Simulation summary

fluorite-type SrCl2 (Fm-3m), at 1.5 GPa by DFT-PBEsol -> volume 26.6 Å^3/atom; vs observed: SrCl2 (Fm-3m) at ambient pressure: volume = 28.30 Å³/atom (diffraction)
hcp Ag (P6$_{3}$/mmc, No. 194), under uniaxial strain of +1% in the [1$\bar{1}$00] direction by EAM (force field) -> volume 17.2 Å^3/atom; vs observed: unstrained Ag (P63/mmc): volume = 17.81 Å³/atom (diffraction)
Pt$_{2}$Nb (Immm, No. 71) by PET-OMAD-S (machine-learned potential) -> volume 15.5 Å^3/atom; vs observed: volume = 15.60 Å³/atom (diffraction)
wurtzite AlN, external pressure of 4 GPa by DFT-PBE -> volume 10.4 Å^3/atom; vs observed: AlN (P63mc) at ambient pressure: volume = 10.43 Å³/atom (diffraction)
tetragonal GeO$_{2}$, (001) biaxial strain, ε = -1.2% by DFT-PBEsol -> volume 9.3 Å^3/atom; vs observed: unstrained GeO2 (P42/mnm): volume = 9.26 Å³/atom (diffraction)
Na (C2/m) by EAM (force field) (remark: doubtful: it relaxed to a cell whose proportions differ from the given one's by over 8%) -> volume 41.2 Å^3/atom; vs observed: Na (Im-3m): volume = 39.49 Å³/atom (293 K, diffraction)
rutile-type RhO$_{2}$ by PET-OMAD-S (machine-learned potential) -> volume 10.3 Å^3/atom
L10 ZnPt, external pressure of 2.5 GPa by DFT-r2SCAN -> volume 14.1 Å^3/atom; vs observed: ZnPt (P4/mmm) at ambient pressure: volume = 14.40 Å³/atom (diffraction)
L11 CuPt (R$\bar{3}$m, No. 166), (0001) biaxial strain, ε = +3% by DFT-r2SCAN -> volume 14.1 Å^3/atom
wurtzite GaN (P63mc), -3% uniaxial strain along [0001] by DFT (LDA) -> volume 11.0 Å^3/atom; vs observed: unstrained GaN (P63mc): volume = 11.52 Å³/atom (diffraction)
theta-TaN by PET-OMAD-S (machine-learned potential) -> volume 10.6 Å^3/atom; vs observed: volume = 10.78 Å³/atom (diffraction)
Mg$_{2}$BaSb$_{2}$ (P$\bar{3}$m1, No. 164) by DFT (LDA) -> volume 30.7 Å^3/atom; vs observed: volume = 31.92 Å³/atom (diffraction)
β-AlLi, (001) biaxial strain, ε = +2% by DFT-PBEsol -> volume 16.0 Å^3/atom
hcp Re (P63/mmc), at 4 GPa by PET-OMAD-S (machine-learned potential) -> volume 14.4 Å^3/atom; vs observed: Re (P63/mmc) at ambient pressure: volume = 14.71 Å³/atom (diffraction)
TiWSi (P3m1) by DFT-r2SCAN -> volume 16.0 Å^3/atom
Mg4PbGe (P4/mmm) by AM05 -> volume 24.4 Å^3/atom
Sn$_{2}$GeSi (P$\bar{4}$m2, No. 115), under uniaxial strain of +1% in the [001] direction by GFN1-xTB (tight binding) -> volume 28.0 Å^3/atom
antifluorite Rb$_{2}$S (Fm$\bar{3}$m, No. 225), external pressure of 6 GPa by DFT (LDA) -> volume 29.4 Å^3/atom; vs observed: Rb2S (Fm-3m) at ambient pressure: volume = 37.31 Å³/atom (diffraction)
Ga$_{2}$PSb (P$\bar{4}$m2, No. 115) by PET-OMAD-S (machine-learned potential) -> volume 24.0 Å^3/atom
Al$_{3}$Ni (P$\bar{6}$m2, No. 187) by DFT-PBEsol -> volume 14.2 Å^3/atom
LiKS (F$\bar{4}$3m, No. 216) by DFT (LDA) -> volume 24.2 Å^3/atom
half-Heusler PtYSb, external pressure of 0.5 GPa by rSCAN -> volume 23.7 Å^3/atom; vs observed: PtYSb (F-43m) at ambient pressure: volume = 23.05 Å³/atom (diffraction)
zincblende GaAs, under uniaxial strain of +2.4% in the [110] direction by DFT-r2SCAN -> volume 23.1 Å^3/atom; vs observed: unstrained GaAs (F-43m): volume = 22.59 Å³/atom (diffraction)
perovskite MgKF$_{3}$, (001) biaxial strain, ε = +2.4% by WC -> volume 13.2 Å^3/atom; vs observed: unstrained MgKF3 (Pm-3m): volume = 12.67 Å³/atom (diffraction)
zincblende AlP (F$\bar{4}$3m, No. 216), (001) biaxial strain, ε = -3% by DFT-PBEsol -> volume 19.8 Å^3/atom
ZnCdS$_{2}$ (P$\bar{4}$m2, No. 115), external pressure of 1 GPa by PET-MAD-S 1.6+D3(BJ) (machine-learned potential) -> volume 21.6 Å^3/atom
BaSrNBr (P2/m) by PET-OMAD-S (machine-learned potential) -> volume 26.4 Å^3/atom
L21 GaNi$_{2}$Sc by DFT (LDA) -> volume 12.8 Å^3/atom; vs observed: volume = 13.67 Å³/atom (diffraction)
ScC$_{2}$ (P6/mmm, No. 191) by DFT-r2SCAN -> volume 8.4 Å^3/atom
YNi2Si2 (I4/mmm) by DFT-PBEsol -> volume 14.6 Å^3/atom; vs observed: volume = 14.97 Å³/atom (diffraction)
Al$_{3}$Cu (I4/mmm, No. 139) by DFT (LDA) -> volume 14.4 Å^3/atom
AlBaGeH (P3m1, No. 156), under uniaxial strain of +1.6% in the [0001] direction by DFT-PBE -> volume 21.9 Å^3/atom; vs observed: unstrained AlBaGeH (P3m1): volume = 21.32 Å³/atom (300 K, diffraction)